DFT results

compound	symmetry	case	method	computed smallest direct gap [eV]	experiment
monoclinic Ca₂V₂O₇	C2/m	(110) surface plane, film thickness 11.2 Å	HISS	5.755	bulk Ca2V2O7 (P-1): band gap = 2.67 eV (powder, UV-visible absorption edge)
ZnSb2	P43212	-	HSE12s	1.382	-
monoclinic GaI₂	C2	(100) surface plane, film thickness 8.2 Å	DFT-HSE06	3.562	-
orthorhombic WMoSSe₃	Pmc2₁	-	HSE12+SOC	1.870	-